First-principles data

Measurements on unstrained HfN (Fm-3m) find a band gap of 0 eV (a metal, no gap). Within HSE06, hexagonal HfN [No. 194] (-0.75% uniaxial strain parallel to [0001]) is found to have a computed band gap E_g of 0.0 eV. Within PBEsol+DMFT, Mn2NbS4 [C2/m] is found to have a computed band gap E_g of 0.0 eV. Within rVV10, triclinic C26H10F2N4S2 [No. 2] is found to have a computed band gap E_g of 0.4 eV. Within optPBE-vdW, orthorhombic Au2In [No. 62] (in the Pd2In lattice) is found to have a computed band gap E_g of 0.0 eV. monoclinic Sr3Ga2As4 [No. 12] ([010] axis strained by +1%, remaining dimensions unchanged) was studied in PBEsol, where its computed band gap E_g equals 0.0 eV. Within rev-vdW-DF2, CeRuAsO [P4/nmm] is found to have a computed band gap E_g of 0.0 eV. trigonal NaLiZnTe2 [No. 156] ((0001)-plane biaxial strain: +3%) was studied in HSE06, where its computed band gap E_g equals 1.6 eV. rhombohedral Rb2CaSe2O8 [No. 166] ((0001)-plane biaxial strain: -1.5%) was studied in HSE06, where its computed band gap E_g equals 6.1 eV.